Simulation summary

Compound; Space group; Case; Method; Remark; Result; measured
HfSSe; -; neutral vacant selenium site (Va_Se) in a sheet, 36-atom cell, from the pure elements; PW91; doubtful: it includes the strain energy of another functional's geometry; defect formation enthalpy ΔH_f 2.9 eV; -
Cu-Sn compound Cu3Sn; P63/mmc; neutral vacant tin site (Va_Sn), 24-atom cell, Sn-rich; MACE-MPA-0 (machine-learned potential); -; defect formation enthalpy ΔH_f 1.4 eV; -
Sr-Ca compound SrCa5; C2/m; (100)-oriented surface, 13.0 Å film; DFT (PBE); -; calculated E_g 0.0 eV; -
PdPt3Si3SnTi4; R3m; -; DFT (PBEsol); -; "harmonic average of the effective mass of holes over crystal directions 0.773 m0; enthalpy of mixing ΔH_mix from the P-43m end members Ti4PdPt3Sn4 and Ti4PdPt3Si4 19.08 meV/atom"; -
S5SeSn3; R3; freestanding sheet, 2 layers; PBE+D3(BJ); -; "mean NN distance 2.595 angstrom; thickness t measured between outermost atomic centres 8.989 angstrom; average interlayer spacing 5.873 angstrom"; -
I2SSb2Se; Pmc21; freestanding sheet, 1 layer; DFT (LDA); -; ionization potential 6.0 eV; -
In3Al2As5 (indium aluminum arsenide); Cm; phosphorus-for-arsenic substitution (P_As) (site 2 of 5), 1 in 15; DFT (PBE); doubtful: it includes the strain energy of another functional's geometry; substitutional energy -0.1 eV; -
Li2AuAlAs2 (lithium gold aluminum arsenide); R3m; -; DFT (PBEsol); -; "cell length a 4.267 angstrom; cell parameter along the c axis 20.77 angstrom; ρ 5.896 g cm⁻³; mean NN distance 2.505 angstrom; shortest nearest-neighbor distance 2.410 angstrom"; -
WMoN2 (tungsten molybdenum nitride); P3m1; -; DFT (r2SCAN); -; electronic density of states near the Fermi level (within about 0.4 eV) 0.352 states/eV per atom; -
zinc blende GeSn(110) surface; -; 8.8 Å film, hydrogen-capped; DFT (LDA); -; conduction band minimum below the vacuum level 4.1 eV; -
VFeB2 (vanadium iron boride); Amm2; copper-for-iron substitution (Cu_Fe), 1 in 7; DFT (PBE); -; "cell length a 2.942 angstrom; unit-cell parameter b 3.028 angstrom; cell parameter along the c axis 7.786 angstrom; mean dopant–neighbour distance over the 7 closest atoms 2.249 angstrom; ΔV/V (per-atom volumes) 0.617 %"; -
gamma-CuTi; P4/nmm; -; DFT (PBE); -; volume per atom 14 A^3/atom; volume 14.22 Å³/atom (diffraction)
HfTiO4; I-4m2; (100) surface, 7.8 Å film; r2SCAN+rVV10; -; ionization potential 7.1 eV; -
TaNbMo2Se8; -; sheet; DFT (PBEsol); doubtful; electronic density of states near the Fermi level (within about 0.4 eV) 0.528 states/eV per atom; -
Ni; -; (111) surface slab, about 10 Å thick; DFT (PBE); -; net spin moment 0.7 μ_B/atom; -
Li-Zr-Nb-Cu compound LiZrNbCu; Pmm2; (010)-oriented surface, 10.9 Å film; DFT (PBE); -; "mean NN distance 2.629 angstrom; film thickness t from the outermost nuclear positions 9.882 angstrom; shortest nearest-neighbor distance 2.377 angstrom"; -
Ti-Nb compound Ti5Nb; Cm; (010)-oriented surface, 5.7 Å film; optB88-vdW; -; electronic density of states near the Fermi level (within about 0.2 eV) 1.668 states/eV per atom; -
LiAlS2 (lithium aluminum sulfide); P3m1; -; B3LYP; -; "calculated largest energy gap near the Fermi level 3.052 eV; calculated highest occupied to lowest unoccupied eigenvalue gap 3.052 eV"; -
GaAl3N4 (gallium aluminum nitride); P3m1; neutral vacant aluminum site (Va_Al) (site 1 of 3), under +3% of biaxial strain in the (0001) plane, 32-atom cell, from the pure elements; DFT (PBEsol); -; defect formation enthalpy ΔH_f 8.9 eV; -
AsCd2P3; C2; -; DFT (PBEsol); doubtful; total (electronic + ionic) dielectric constant 17; -
TiTaCo6; P4/mmm; Hf substituting for Ta, 1 in 4; DFT (r2SCAN); doubtful: it includes the strain energy of another functional's geometry; substitutional energy 0.3 eV; -
NbS2 (niobium sulfide); R-3m; freestanding sheet, 1 layer; PBE+D3(BJ); -; cleavage energy 0.5 J/m²; -
Sr-Pd-Cd-Ga compound SrPdCdGa2; P4/nmm; (100)-oriented surface, 8.8 Å film; PET-OMat-S (machine-learned potential); -; γ_surf 0.7 J/m²; -
PbSe (lead selenide); -; (001) surface slab, about 9 Å thick, with Mg for the outermost Pb; HSE06@PBE; -; ionization potential 5.3 eV; -
In2PAs; R3m; Pb substituting for In (next to 1 As and 3 P), 1 in 14; B3LYP; -; "total spin magnetic moment of the cell 1 μB; maximum atom-resolved spin moment 0.058 μB"; -
KNaNbO6Ta; Pmmm; titanium-for-niobium substitution (Ti_Nb), 1 in 4; PET-OMat-S+D3(BJ) (machine-learned potential); -; substitutional energy 0.3 eV; -
GeSc4SnTe8; C222; -; WC; -; volume per atom 29 A^3/atom; -
AsNi2P(11-20) surface; P-6m2; 7.0 Å film; rVV10; -; work function Φ 5.2 eV; -
Hg2STe(11-20) surface; R3m; 6.6 Å film; DFT (r2SCAN); -; ionization potential 5.4 eV; -
wurtzite ZnO; P63mc; (10-10) surface, 8.5 Å film; PW91; -; γ_surf 1.1 J/m²; -
alpha-Ge3N4; -; neutral vacant nitrogen site (Va_N) (site 3 of 4), 28-atom cell, Ge-rich; DFT (PBE); -; defect formation enthalpy ΔH_f 2.5 eV; -
C2Ge3Si5; C2; bismuth-for-germanium substitution (Bi_Ge) (site 1 of 2), 1 in 9; RPBE; doubtful: it includes the strain energy of another functional's geometry; substitutional energy 2.0 eV; -